Compound, Symmetry, System, Method, Remark, Highest zone-center phonon frequency [cm-1], measured
ZrTe2S6, C2/m, -, HSE06+D3(BJ), without LO-TO splitting, 328, -
CaPdTe, P-6m2, -, PBEsol, without LO-TO splitting, 188, -
Zr3Cu4Ga2, P-62m, -, PET-MAD-S 1.6 (machine-learned potential), without LO-TO splitting, 245, -
zinc-blende HgSe, F-43m, +2% biaxial strain in the (110) plane, r2SCAN, without LO-TO splitting, 112, unstrained HgSe (F-43m): highest zone-centre phonon = 132 cm⁻¹ (far-infrared reflectivity)
TiV, Pm-3m, -, r2SCAN, not the ground state; doubtful; without LO-TO splitting, 238, -
MgCd3Zn2Se6, P3m1, "(11-20) biaxial strain, ε_∥ = +2.4%, ε_⊥ = 0", PET-OMat-S (machine-learned potential), without LO-TO splitting, 273, -
ordered SiSbTe0.5Se2.5, P1, -, rVV10, without LO-TO splitting, 501, -
KLuSe2, P-3m1, under biaxial strain of -2% in the (10-10) plane, r2SCAN, without LO-TO splitting, 188, -
ScNiC2, Amm2, -, PBEsol, without LO-TO splitting, 1383, -
Sr2SnPbSi, Pm, -, HSE12s, without LO-TO splitting, 290, -
MgTi2Cr, P4/mmm, cell parameters taken from MgTi2Mo, HISS, without LO-TO splitting, 342, -
Sr6AgN, C2/m, -, PET-MAD-S 1.6 (machine-learned potential), without LO-TO splitting, 276, -